Simulation summary

3R-BN, gap: HSE06, wavelength: 589, thickness: 500 by r2SCAN with independent particles and HSE06's gap, at 589 nm → n(589 nm) 1.93, birefringence Δn at 589 nm 0.407 [measured: BN (hexagonal layered (hBN), P63/mmc): size of the birefringence = 0.9 (single crystal, at 250 nm, optically negative, imaging spectroscopic ellipsometry); BN (zincblende, F-43m): refractive index = 2.117 (visible range)]
orthorhombic AuGaO$_3$ (Pmma) by r2SCAN+rVV10 (remark: without LO-TO splitting) → ω$_{max}$(Γ) 822 cm⁻¹
orthorhombic CsBi$_2$F$_7$ (Cmm2) by r2SCAN meta-GGA → high-frequency dielectric constant ε$_∞$ (r2SCAN) 2.69
hexagonal ZrBeB (P6$_3$/mmc) by DFT (PBEsol) → phonon-limited electrical resistivity at room temperature in the lowest-resistivity direction 13.89 uOhm cm, ratio of the largest to the smallest principal resistivity 1.12, ρ$_{ph}$(77 K) from Ziman's resistivity formula 1.04 uOhm cm, relative temperature coefficient of the electron-phonon resistivity, d(ln ρ)/dT, at room temperature 0.463 % per K, Drude scattering time τ at room temperature 11.7 fs, Drude plasma frequency ω$_p$ from PBEsol 5.39 eV
hexagonal Hf$_2$GeP (P6$_3$/mmc) by DFT (PBEsol) → crystal density 10.35 g/cm^3, density of states at the Fermi level 0.74 per eV per atom
tetragonal NaGaO$_2$ (I$\bar{4}$2d) by HSE06 hybrid DFT → E$_f$ -1.93 eV per atom
cubic AcIn (Pm$\bar{3}$m) by r2SCAN meta-GGA → cell volume per atom 34.7 Å^3/atom
rhombohedral K$_2$SnCl$_6$ (R$\bar{3}$) by r2SCAN+rVV10 → net spin moment 0.00 μ_B/atom
orthorhombic Zn$_2$VN$_3$ (Cmc2$_1$) by r2SCAN+rVV10 → crystal density 5.45 g/cm^3, decomposition energy ΔE$_d$ (compound minus competing phases) -113 meV per atom, atomisation energy per atom 4.42 eV per atom
tetragonal TlCu$_2$S$_2$ (I4/mmm) by r2SCAN, for the best-conducting or the mean polarisation → first plasmon energy E$_p$ (best-conducting or mean polarisation) 1.34 eV
Hf2CSe (P63/mmc) by DFT (PBEsol) → phonon-limited electrical resistivity at room temperature in the lowest-resistivity direction 11.45 uOhm cm, ratio of the largest to the smallest principal resistivity 1.63, ρ$_{ph}$(77 K) from Ziman's resistivity formula 1.64 uOhm cm, relative temperature coefficient of the electron-phonon resistivity, d(ln ρ)/dT, at room temperature 0.41 % per K, Drude scattering time τ at room temperature 36.5 fs, Drude plasma frequency ω$_p$ from PBEsol 3.20 eV
MgPdAl (Pnma) by r2SCAN meta-GGA → fraction of incident solar radiation absorbed by a flat surface 27 %, localised surface plasmon Q factor (−ε$_1$/ε$_2$) for 633 nm light 1.08, optical reflectivity at a wavelength of 633 nm 74 %, T$_{vis}$ (daylight, 10 nm thick film) 32 %